[r²SCAN] BiGa7Si8O28 [P1]: incompressibility = 118 GPa
[r²SCAN] Pt7InSi2 [I4/mmm]: incompressibility = 223 GPa
[r2SCAN+rVV10] Tb4Se5 [I4/m]: incompressibility = 70 GPa
[r2SCAN+rVV10] Ga4TeSe3 [P63mc]: incompressibility = 30 GPa
[r²SCAN] Hf6C5O [C2/m]: incompressibility = 242 GPa
[r²SCAN] WC-type MoC: incompressibility = 364 GPa
[r²SCAN] BaTm2Te4 [Pnma]: incompressibility = 44 GPa
[r²SCAN] CoRu3Ga [Cm]: incompressibility = 233 GPa
[r²SCAN] Pd16PbSi15 [Cm]: incompressibility = 154 GPa
[r²SCAN] NaAg3HfS4 [P-43m]: incompressibility = 34 GPa
[r²SCAN] ErBi2O4I [P4/mmm]: incompressibility = 75 GPa
[r²SCAN] FePd3 [I4/mmm]: incompressibility = 184 GPa; vs lab value: FePd3 (atomically ordered cubic (Cu3Au type), Pm-3m): bulk modulus = 183 GPa (high-pressure powder neutron diffraction)
[r2SCAN+rVV10] ordered Mg0.75Zn0.25Te [P-43m]: incompressibility = 41 GPa
[r²SCAN] PmAlSi [I41md]: incompressibility = 90 GPa
[r²SCAN] Fe14ZnGe [Cmmm]: incompressibility = 163 GPa
[r²SCAN] Ca12RuV7O32 [P1]: incompressibility = 90 GPa
[r²SCAN] Hf2Ga2Al [Fdd2]: incompressibility = 130 GPa
[r2SCAN+rVV10] Pr(CN2)F [Cmcm]: incompressibility = 117 GPa
[r2SCAN+U] K2MoF5 [Pnma]: incompressibility = 28 GPa
[GGA-PBEsol] PtSnSb [P2/m]: incompressibility = 103 GPa
[r²SCAN] Zr5Sb3S [P63/mcm]: incompressibility = 123 GPa
[r2SCAN+rVV10] NbW7Se16 [P-6m2]: incompressibility = 53 GPa
[r2SCAN+rVV10] YGa2 [P6/mmm]: incompressibility = 85 GPa
[r2SCAN+rVV10] C5H3NI2 [Fmm2]: incompressibility = 12 GPa
[r²SCAN] Hf5Ge3 [I4/mcm]: incompressibility = 139 GPa
[r²SCAN] WSn [P213]: incompressibility = 178 GPa
[r2SCAN+rVV10] Sb4Te3 [R-3m]: incompressibility = 34 GPa
[r²SCAN] Ba2ZrO4 [Pbam]: incompressibility = 105 GPa
[r2SCAN+rVV10] KClF4 [I4/mcm]: incompressibility = 28 GPa
[r²SCAN] SrMg2V2O8 [I41cd]: incompressibility = 91 GPa
[GGA-PBEsol] Mg16Co15SnGe16 [I-42m]: incompressibility = 96 GPa
[LDA] Hf4Zr3N8 [C2/m]: incompressibility = 260 GPa